Cd1 Hg2 S3 in Cmc21, In_Hg, 1/12 substitution / r²SCAN / lattice parameter a 12.56 angstrom / b-axis length 7.255 angstrom / c 6.865 angstrom / avg. dopant–NN distance (4 neighbors) 2.502 angstrom / volumetric strain based on volume per atom 0.943 %
B2 YAg / r²SCAN / lattice parameter a 3.625 angstrom [measured: a = 3.619 Å (300 K)]
tetragonal scheelite BiVO4 in I41/a, Ge substituting for V, 1 in 4 / r²SCAN / lattice parameter a 5.105 angstrom / c 11.53 angstrom / avg. dopant–NN distance (4 neighbors) 1.777 angstrom / volumetric strain based on volume per atom -1.421 %
Ir1 Si2 Ti2 in P4/mbm, Co_Ir, 1/8 substitution / r²SCAN / lattice parameter a 6.081 angstrom / c 3.909 angstrom / avg. dopant–NN distance (4 neighbors) 2.271 angstrom / volumetric strain based on volume per atom -0.830 %
B2 PdCu in Pm-3m, Sb substituting for Pd, 1 in 16 / r²SCAN / lattice parameter a 2.992 angstrom / avg. dopant–NN distance (8 neighbors) 2.657 angstrom / volumetric strain based on volume per atom 1.194 %
α-BiFeO3, Zr_Fe, 1/8 substitution / r²SCAN / lattice parameter a 5.635 angstrom / c 13.98 angstrom / avg. dopant–NN distance (6 neighbors) 2.094 angstrom / volumetric strain based on volume per atom 2.942 %
In1 Se4 Sn3 in P4/mmm / r²SCAN / lattice parameter a 4.223 angstrom / c 12.03 angstrom / mass density 6.093 g cm⁻³ / average nearest-neighbor distance 2.986 angstrom / shortest interatomic distance d_min 2.986 angstrom
Cl1 Re3 S11 Ta3 in P1, middle one of the dopant pairs / r²SCAN+D3(BJ) / lattice parameter a 7.875 angstrom / b-axis length 9.245 angstrom / c 10.35 angstrom / shortest Cl–Cl distance 3.874 angstrom